Benchmark for K7SrLu2B15O30 (R32)

Volume: calculated: DFT-r2SCAN 13.65 Å³/atom | experiment: 13.61 Å³/atom (296 K, diffraction)